First-principles data

Compound, Space group, Case, Functional, Remark, Result, measured
Ni₂PtPdGe₄, Pm, superlattice period 1 + 1, PET-OMat-S (machine-learned potential), -, shear modulus (Hill average) 50.36 GPa; Young's modulus (Hill average) 133.9 GPa; highest zone-centre vibration of the computed cell 246.1 cm⁻¹; Poisson's ratio (Hill average) 0.330; longitudinal speed of sound in a polycrystal 4.520 km/s; transverse speed of sound in a polycrystal 2.279 km/s, -
In₆N₂P₂SbAs, P3m1, superlattice period 1 + 1, PET-OMat-S (machine-learned potential), -, shear modulus (Hill average) 22.95 GPa; Young's modulus (Hill average) 60.79 GPa; elastic constant C11 86.43 GPa; elastic constant C12 41.86 GPa; elastic constant C13 37.02 GPa; elastic constant C33 118.1 GPa, -
Co₂NiMnY₂, Pmma, superlattice period 1 + 1, MACE-MPA-0 (machine-learned potential), -, shear modulus (Hill average) 36.09 GPa; Young's modulus (Hill average) 96.62 GPa; Poisson's ratio (Hill average) 0.338; longitudinal speed of sound in a polycrystal 4.543 km/s; transverse speed of sound in a polycrystal 2.245 km/s; elastic Debye temperature 298.9 K, -
FeMnPdNi, Pmmm, -, MACE-MPA-0 (machine-learned potential), -, shear modulus (Hill average) 73.05 GPa; Young's modulus (Hill average) 188.6 GPa; highest zone-centre vibration of the computed cell 247.8 cm⁻¹; Poisson's ratio (Hill average) 0.291; longitudinal speed of sound in a polycrystal 5.336 km/s; transverse speed of sound in a polycrystal 2.897 km/s, -
MoTiSiGe, P3m1, superlattice period 1 + 1, PET-OMAD-S (machine-learned potential), -, shear modulus (Hill average) 66.97 GPa; Young's modulus (Hill average) 174.2 GPa; highest zone-centre vibration of the computed cell 432.3 cm⁻¹; Poisson's ratio (Hill average) 0.301; longitudinal speed of sound in a polycrystal 5.929 km/s; transverse speed of sound in a polycrystal 3.164 km/s, -
AlBNAs, P-6m2, -, PET-OMat-S+D3(BJ) (machine-learned potential), -, shear modulus (Hill average) 37.85 GPa; Young's modulus (Hill average) 98.39 GPa; elastic constant C11 394.6 GPa; elastic constant C12 155.5 GPa; elastic constant C13 11.76 GPa; elastic constant C33 34.20 GPa, -
Al₂AsPS₄Se₄, P2, superlattice period 1 + 1, PET-MAD-S 1.6+D3(BJ) (machine-learned potential), -, shear modulus (Hill average) 10.05 GPa; Young's modulus (Hill average) 25.54 GPa; highest zone-centre vibration of the computed cell 561.6 cm⁻¹, -
Mo₄WTa, Cmmm, superlattice period 1 + 1, PET-MAD-S 1.6 (machine-learned potential), -, shear modulus (Hill average) 97.31 GPa; Young's modulus (Hill average) 248.5 GPa; Poisson's ratio (Hill average) 0.277; longitudinal speed of sound in a polycrystal 4.954 km/s; transverse speed of sound in a polycrystal 2.752 km/s; elastic Debye temperature 361.2 K, -
CoNi₂Fe₂, P4/m, superlattice period 1 + 1, SevenNet-l3i5 (machine-learned potential), -, shear modulus (Hill average) 75.32 GPa; Young's modulus (Hill average) 200.3 GPa; Poisson's ratio (Hill average) 0.330; longitudinal speed of sound in a polycrystal 5.863 km/s; transverse speed of sound in a polycrystal 2.955 km/s; elastic Debye temperature 442.4 K, -
GaScCu₂O₄, P-6m2, superlattice period 2 + 2, MACE-MPA-0 (machine-learned potential), -, shear modulus (Hill average) 45.63 GPa; Young's modulus (Hill average) 122.7 GPa; Poisson's ratio (Hill average) 0.344; longitudinal speed of sound in a polycrystal 6.121 km/s; transverse speed of sound in a polycrystal 2.985 km/s; elastic Debye temperature 431.4 K, -
ordered GaAs₀.₅P₀.₅, P-4m2, superlattice period 3 + 3, GFN1-xTB (tight binding), -, shear modulus (Hill average) 32.23 GPa; Young's modulus (Hill average) 82.57 GPa; Poisson's ratio (Hill average) 0.281; Vickers hardness (empirical estimate) 4.867 GPa; longitudinal speed of sound in a polycrystal 4.910 km/s; transverse speed of sound in a polycrystal 2.711 km/s, -
cubic GaSb, -, -, PET-MAD-S 1.6 (machine-learned potential), -, shear modulus (Hill average) 28.73 GPa; Young's modulus (Hill average) 72.01 GPa; elastic constant C11 74.48 GPa; elastic constant C12 35.67 GPa; elastic constant C44 37.38 GPa; Poisson's ratio (Hill average) 0.253, "shear modulus 34 GPa (polycrystal, 298 K), Young's modulus 88 GPa (zincblende, isotropic polycrystal average), C11 88.5 GPa (cubic, 298 K), C12 40.33 GPa (298 K, ultrasonic wave velocities), C44 42 GPa (single crystal), Poisson's ratio 0.3 (sphalerite)"
Ga₃SbPAs, Pm, superlattice period 2 + 2, PET-OMat-S (machine-learned potential), -, shear modulus (Hill average) 36.90 GPa; Young's modulus (Hill average) 90.88 GPa, -
PdNiCo₂Si₃Ge, Pm, superlattice period 1 + 1, MACE-MPA-0 (machine-learned potential), -, shear modulus (Hill average) 71.66 GPa; Young's modulus (Hill average) 188.1 GPa; highest zone-centre vibration of the computed cell 373.4 cm⁻¹; Poisson's ratio (Hill average) 0.312; longitudinal speed of sound in a polycrystal 6.085 km/s; transverse speed of sound in a polycrystal 3.178 km/s, -
NiCoSi₂Ge₂, R-3m, superlattice period 4 + 4, MACE-MPA-0 (machine-learned potential), -, shear modulus (Hill average) 49.82 GPa; Young's modulus (Hill average) 134.4 GPa; elastic constant C11 213.8 GPa; elastic constant C12 114.3 GPa; elastic constant C13 112.4 GPa; elastic constant C33 228.3 GPa, -
Cd₃STeSe, Pmm2, superlattice period 1 + 1, Stillinger-Weber (force field), -, shear modulus (Hill average) 28.49 GPa; Young's modulus (Hill average) 72.06 GPa; Poisson's ratio (Hill average) 0.265; longitudinal speed of sound in a polycrystal 3.999 km/s; transverse speed of sound in a polycrystal 2.262 km/s; elastic Debye temperature 244.8 K, -
AlInGa2N2As2, Pc, 2 + 2 superlattice, MACE-MPA-0 (machine-learned potential), -, shear modulus (Hill average) 33.26 GPa; Young's modulus (Hill average) 87.00 GPa, -
Bi₂SnInCu₂Pd₂, P3m1, superlattice period 1 + 1, PET-MAD-S 1.6 (machine-learned potential), -, shear modulus (Hill average) 24.54 GPa; Young's modulus (Hill average) 67.27 GPa; elastic constant C11 108.7 GPa; elastic constant C12 80.23 GPa; elastic constant C13 67.94 GPa; elastic constant C33 129.4 GPa, -
ordered Ba₀.₅Sr₀.₅O₂, C2/m, superlattice period 2 + 2, SevenNet-0 (machine-learned potential), -, shear modulus (Hill average) 11.23 GPa; Young's modulus (Hill average) 31.30 GPa; Poisson's ratio (Hill average) 0.394; longitudinal speed of sound in a polycrystal 4.000 km/s; transverse speed of sound in a polycrystal 1.676 km/s; elastic Debye temperature 207.9 K, -
Ru₂TaTi, P4/mmm, -, MACE-MPA-0 (machine-learned potential), -, shear modulus (Hill average) 58.77 GPa; Young's modulus (Hill average) 162.2 GPa; elastic constant C11 324.5 GPa; elastic constant C12 159.6 GPa; elastic constant C13 203.1 GPa; elastic constant C33 249.3 GPa, -
Ag2YInTe4, P2221, 2 + 2 superlattice, PET-OMat-S (machine-learned potential), -, shear modulus (Hill average) 7.85 GPa; Young's modulus (Hill average) 21.90 GPa; Poisson's ratio (Hill average) 0.395; longitudinal speed of sound in a polycrystal 2.920 km/s; transverse speed of sound in a polycrystal 1.216 km/s; elastic Debye temperature 123.6 K, -
ordered PtGe₀.₂₅Si₀.₇₅, Pm, -, MACE-MPA-0 (machine-learned potential), -, shear modulus (Hill average) 60.96 GPa; Young's modulus (Hill average) 164.6 GPa; highest zone-centre vibration of the computed cell 364.4 cm⁻¹, -
TiWO4, Cmmm, 1 + 1 superlattice, SevenNet-0 (machine-learned potential), doubtful: it relaxed to a cell whose proportions differ from the given one's by over 8%, shear modulus (Hill average) 39.30 GPa; Young's modulus (Hill average) 111.1 GPa; highest zone-centre vibration of the computed cell 669.7 cm⁻¹; Poisson's ratio (Hill average) 0.413; longitudinal speed of sound in a polycrystal 6.136 km/s; transverse speed of sound in a polycrystal 2.357 km/s, -
Co2Ir2NiCu3, P1, 2 + 2 superlattice, MACE-MPA-0 (machine-learned potential), -, shear modulus (Hill average) 78.78 GPa; Young's modulus (Hill average) 208.4 GPa; Poisson's ratio (Hill average) 0.323; longitudinal speed of sound in a polycrystal 4.889 km/s; transverse speed of sound in a polycrystal 2.500 km/s; elastic Debye temperature 360.5 K, -